Simulation summary

crystal; space group; case; theory; remark; volume [Å³/atom]; observed
Be₂Pb₃S₃Se₂; R3̄m; -; HSE; -; 21.2; -
Pb₄S₃Se; Pmmm; -; WC; -; 26.9; -
BSb; R-3m; -; GGA-PBEsol; -; 18.3; -
PdAu5; Cmmm; -; r2SCAN+rVV10; -; 16.8; -
Ga₃AlP₂As₂; Pmm2; -; r²SCAN; -; 21.5; -
Pd₃IrGeSi₃; R3; -; PET-OMat-S (machine-learned potential); -; 14.7; -
Na₂PtI₆; R3̄; -; PET-MAD-S 1.6+D3(BJ) (machine-learned potential); -; 34.1; -
Cu3Au-type PtNi₃; -; +2% biaxial strain in the (110) plane; HSEsol; doubtful: the cells may be in different spin or electronic states, so their differences needn't come from the stated change; 12.2; -
V₂SiMoC₄; P3m1; -1% biaxial strain in the (0001) plane; r²SCAN; -; 11.3; -
Sc₂InGaN₄; P3m1; -; optB88-vdW; -; 14.1; -
SnGe₅; Imm2; -; WC; -; 24.8; -
MgIrZn₂; I4/mmm; -; HSE; -; 14.5; -
ScZrSnC; P3̄m1; -; r2SCAN+SOC; -; 18.2; -
BaScLiSSe₂; Cmcm; +1% biaxial strain in the (100) plane; HSE; -; 23.7; -
LaRh₂B₂N; I4/mmm; -; r²SCAN; -; 12.6; -
τ-manganese aluminum; P4/mmm; -; HSE; doubtful; 15.2; -
Sr₂LaTaO₆; R3̄; -; LDA; -; 14.7; -
TiNbNi₂Zn₂; P3̄m1; at 20 GPa; LDA; -; 11.6; -
NaBaSF; P4/nmm; -; PBEsol+D3(BJ); -; 21.3; -
Cs₄AuHCl₂; P2/m; +1% uniaxial strain along [010]; HSE; -; 43.9; -
Cu2SnS3; Cc; -1% uniaxial strain along [001]; MACE-MPA-0+D3(BJ) (machine-learned potential); -; 19.4; unstrained Cu2SnS3 (Cc): volume = 20.11 Å³/atom (diffraction)
BaPb₂SnTe₄; P4/mmm; -; optB88-vdW; -; 36.9; -
BaAgGa3; Fmm2; -; r2SCAN+D4; -; 22.6; -
Ca₄SeTe₃; Cmmm; +3% uniaxial strain along [010]; SevenNet-l3i5 (machine-learned potential); -; 31.7; -